Calculated properties

1. TeSeO₆ (space group R3̄): DFT (PBEsol) (remark: doubtful) mean high-frequency relative permittivity 6.404, mean long-wavelength refractive index 2.531
2. 3R-copper gallium oxide: DFT (PBEsol) mean atomic volume 10.9 A^3/atom; vs observed: volume 11.32 Å³/atom (diffraction)
3. BeCdGe₂P₄ (space group I4̄): DFT (r2SCAN) CBM effective mass 0.27 m_0
4. Si2N2O (space group Cmc21), +1.12% shear strain between [001] and [100]: SCAN calculated band gap E_g 5.56 eV
5. TaIr₂Ga (space group P4/mmm): DFT (PBEsol) single-crystal elastic constant C13 202.8 GPa, single-crystal elastic constant C33 402.1 GPa, single-crystal elastic constant C44 139.7 GPa, intraband plasma frequency ω_p (isotropic average) 6.682 eV, intraband plasma energy for polarisation parallel to the basal plane 6.726 eV, free-carrier plasma energy in the c direction 6.594 eV
6. Ti₃S₂Se₄ (space group P3m1), biaxially strained by +0.5% in the (0001) plane: optB88-vdW DOS near E_F (about ±0.2 eV) 0.250 states/eV per atom, total energy per atom referenced to zero strain 0.445 meV per atom, average in-plane normal stress (+ tensile, − compressive) 0.683 GPa
7. In3GaB2Sb6 (space group P3m1): DFT (PBEsol) shear modulus (VRH average) 27.71 GPa, Hill Young's modulus E_H 70.86 GPa, single-crystal elastic constant C11 87.90 GPa, single-crystal elastic constant C12 30.66 GPa, single-crystal elastic constant C13 30.92 GPa, single-crystal elastic constant C33 124.4 GPa
8. ZnIn₃BiTe₄ (space group P1): DFT (r2SCAN) mean atomic volume 35.5 A^3/atom
9. ReRh₂ (space group Cmcm), P = 7.5 GPa: DFT (r2SCAN) calculated band gap E_g 0.00 eV
10. ZnTe (space group P6422): DFT (r2SCAN) calculated direct gap E_g,dir 0.990 eV; vs observed: ZnTe (cubic, F-43m): band gap 2.26 eV (300 K)
11. MoCu₄Al₃ (space group P4/mmm), at the lattice parameters of MoRu₄Al₃: PBEsol+SOC DOS near E_F (about ±0.2 eV) 0.641 states/eV per atom, largest local magnetic moment (spin contribution) 0.391 μB, highest atom-resolved orbital moment m_L in absolute value 0.028 μB
12. NbVFe (space group Imma), +2.4% biaxial strain in the (010) plane: PET-OMat-S (machine-learned potential) (remark: without LO-TO splitting) maximum zone-center phonon frequency (no LO-TO splitting) 347 1/cm
13. KNa₂TlBrCl₃ (space group Pm), biaxially strained by -1.5% in the (001) plane: hybrid DFT (HSE06) mean atomic volume 28.3 A^3/atom
14. Hf3ZrPd8 (space group Immm): DFT (r2SCAN) DOS near E_F (about ±0.4 eV) 0.512 states/eV per atom, max. Γ phonon freq. (computed cell) 192.4 1/cm, alloy formation enthalpy from the I4/mmm parent compounds HfPd₂ and ZrPd₂ 0.145 meV per atom
15. CuInGe2O6 (space group R3): DFT (PBEsol) DOS near E_F (about ±0.4 eV) 0.668 states/eV per atom, shear modulus (VRH average) 86.45 GPa, Hill Young's modulus E_H 221.5 GPa, single-crystal elastic constant C11 338.2 GPa, single-crystal elastic constant C12 146.4 GPa, single-crystal elastic constant C13 90.48 GPa
16. Zn6S3Se2Te (space group P3m1), +1.5% biaxial strain in the (0001) plane: hybrid DFT (HSE06) calculated band gap E_g 1.32 eV
17. LiHfPtTl (space group F4̄3m): B1WC calculated band gap E_g 1.59 eV
18. defect chalcopyrite cadmium gallium selenide (space group I4̄): DFT (r2SCAN) calculated band gap E_g 1.95 eV; vs observed: band gap 2.43 eV (single crystal, photoelectric measurements)
19. ScTiIr (space group P6̄2m): hybrid DFT (HSE06) calculated band gap E_g 0.00 eV
20. Cd₆SeTe₅ (space group P4̄m2): hybrid DFT (HSE06) calculated band gap E_g 1.53 eV
21. CdZn₂S₂Te (space group Imm2): DFT (r2SCAN) mean atomic volume 24.2 A^3/atom
22. Ta₃Tl (space group P4/mmm): DFT (LDA) DOS near E_F (about ±0.2 eV) 0.516 states/eV per atom, average electron speed at the Fermi level 3.678 10⁵ m/s
23. Nb2Pd2LiAg (space group Amm2): DFT (PBEsol) mean atomic volume 15.6 A^3/atom
24. ordered Mg₀.₄Cd₀.₂Zn₀.₄Te (space group Imm2): DFT (PBEsol) m_h* (harmonic average over directions) 0.290 m_0, shear modulus (VRH average) 15.59 GPa, Hill Young's modulus E_H 41.64 GPa, Hill-averaged Poisson ratio 0.335, longitudinal sound velocity v_l (polycrystalline) 3.570 km/s